Computed values

We ran SevenNet-l3i5 (machine-learned potential) on neutral Cu in an interstitial position in rhombohedral ZrHfN2I2 [R3m] (24-atom cell, from the pure elements) (remark: doubtful: it includes the strain energy of another functional's geometry) and found that its formation energy E_f is 1.66 eV.
When a sheet of Sb3GaSe4Te2 [Cm] (1 layer) is calculated with rev-vdW-DF2, the enthalpy of formation is -0.17 eV per atom.
When orthorhombic MoW2Ge2Si4 (100) [Fmm2] (9.2 Å film) is calculated with r2SCAN+rVV10, the near-Fermi-level density of states (DOS, window half-width ≈ 0.2 eV) is 0.492 states/eV per atom.
When rhombohedral AlGaAsSb (11-20) [R3m] (4.1 Å film) is calculated with PBE, the electron affinity is 3.67 eV.
We ran PBEsol on the (11-20) surface of TaNbC2 [P-6m2] (7.4 Å film) and found that its surface formation energy is 2.53 J/m2.
We ran r2SCAN on tetragonal BiPd2SrP (110) [I4mm] (4.4 Å film) and found that its surface formation energy is 0.61 J/m2.
We ran WC on L12 Ga3Lu (111) (7.2 Å film) and found that its calculated band gap is 0.00 eV. Measurements on bulk Ga3Lu (Pm-3m) find a band gap of 0 eV (a metal, no gap).
We ran PBE0@PBE on rhombohedral HfSiC2 (11-20) [R3m] (9.9 Å film) and found that its electron affinity is 2.32 eV.
When monteponite (cadmium(II) oxide) is calculated with MACE-MPA-0 (machine-learned potential), the compression modulus is 123 GPa. Measurements on CdO (Fm-3m) find a bulk modulus of 140 GPa.
When monoclinic yttrium orthotantalate [P2_1] is calculated with r2SCAN+D3(BJ)-ATM, the enthalpy of formation is -3.51 eV per atom. Measurements on YTaO4 (M' monoclinic, P2/c) find a formation enthalpy of -2067 kJ/mol (powder, 298 K, oxide melt solution calorimetry with literature oxide enthalpies).
We ran PBEsol on Hf2TaNbRe2 [C2/m] and found that its crystal density is 15.39 g/cm^3, its nearest-neighbor distance averaged over all atoms is 2.800 Å, its mean interatomic distance between niobium and its 6 nearest neighbouring atoms is 2.687 Å and its mean interatomic distance between tantalum and its 6 nearest neighbouring atoms is 2.691 Å.
When the (001) surface of rock-salt LaTe [Fm-3m] (13.0 Å film) is calculated with LDA (remark: doubtful: it includes the strain energy of another functional's geometry), the surface formation energy is 0.57 J/m2.
When a sheet of BiSbSeS2 is calculated with HSE06@PBE, the electron affinity is 5.00 eV.
We ran PBEsol on neutral S on the Se site in trigonal HfZrS2Se2 [P-3m1] (24-atom cell) and found that its calculated HOMO-LUMO gap is 0.140 eV.
We ran PBEsol on a neutral P vacancy (next to 2 B) in Al5B2P7 [Cm] (28-atom cell) (remark: doubtful: it relaxed to a cell whose proportions differ from the given one's by over 8%) and found that its calculated largest spacing between adjacent energy levels near the Fermi level is 0.380 eV and its calculated HOMO-LUMO gap is 0.000 eV.
We ran LAK on trigonal ordered W0.5Mo0.5Al5 [P312] and found that its near-Fermi-level density of states (DOS, window half-width ≈ 0.4 eV) is 0.175 states/eV per atom.
When rhombohedral MnGeCl6 [R3] is calculated with rev-vdW-DF2, the cell volume per atom is 23.6 Å^3/atom.
We ran PET-OMat-S (machine-learned potential) on monoclinic In2Mg [C2/m] (remark: doubtful: it relaxed to a cell whose proportions differ from the given one's by over 8%) and found that its cell volume per atom is 25.1 Å^3/atom.
When monoclinic zinc tin trioxide (100) [C2/m] (19.0 Å film) is calculated with HSE06@PBE, the electron affinity is 5.35 eV.
We ran PBE on the (11-20) surface of ZrRuN2 [R-3m] (5.0 Å film) and found that its nearest-neighbor distance averaged over all atoms is 2.139 Å, its z_max − z_min of the slab's atomic positions is 3.205 Å and its min. internuclear distance is 2.110 Å.
When orthorhombic MoWNb (010) [Fmm2] (11.4 Å film) is calculated with PBE, the near-Fermi-level density of states (DOS, window half-width ≈ 0.2 eV) is 0.829 states/eV per atom.
We ran HSE06 on a freestanding sheet of rhombohedral antimony tritelluride [R-3m] (1 layer) and found that its calculated band gap is 1.02 eV. Experiment gives bulk Sb2Te3 (tetradymite, R-3m) a band gap of 0.3 eV (298 K).
We ran WC on a neutral vacancy on the Si sublattice (site 1 of 2) in tetragonal ZrHfSi2O8 [I-4m2] (36-atom cell) and found that its total magnetic moment per cell is 4 μB and its highest spin moment of any atom is 0.813 μB.
We ran LDA on Ba substituting for Y (site 2 of 2) in Y2Sc3AlN6 [P3m1] (16.7% Ba) and found that its cell length a is 3.217 Å, its cell length c is 15.77 Å, its average bond length at the dopant site (6 nearest neighbors) is 2.560 Å and its relative change in volume per atom is 2.745 %.
When hexagonal Ta2CSe (11-20) [P-6m2] (7.9 Å film) is calculated with SevenNet-0 (machine-learned potential), the surface formation energy is 1.28 J/m2.
We ran LDA on a Si-on-Bi substitution (site 1 of 3) in monoclinic V3Bi3N8 [Pm] (1 in 6) and found that its cell length a is 7.586 Å, its lattice constant b is 3.249 Å, its cell length c is 8.674 Å, its average bond length at the dopant site (3 nearest neighbors) is 1.687 Å and its relative change in volume per atom is -0.355 %.
When monoclinic ZnCdMgO3 [C2/m] is calculated with PBEsol, the cell volume per atom is 10.8 Å^3/atom.
When wurtzite aluminium phosphide (11-20) (11.7 Å film) is calculated with PBE, the calculated band gap is 1.88 eV. Experimentally, bulk AlP (phase not stated) has a band gap of 2.45 eV (approximate).
We ran PBE on the (11-20) surface of La2CoNi [R3m] (8.1 Å film) (remark: doubtful: the cell's symmetry or starting geometry may have kept it from a lower structure) and found that its E_vac − EF is 2.87 eV.
When orthorhombic ordered Sn0.25Si0.75 (001) [Cmcm] (4.0 Å film, hydrogen-capped) is calculated with r2SCAN, the valence band maximum below the vacuum level is 5.20 eV.
We ran r2SCAN on trigonal NbTa2C3 [P-3m1] and found that its enthalpy of formation is -0.73 eV per atom.
We ran PBEsol on the (110) surface of NbRh [P4/mmm] (6.0 Å film) and found that its near-Fermi-level density of states (DOS, window half-width ≈ 0.2 eV) is 1.054 states/eV per atom.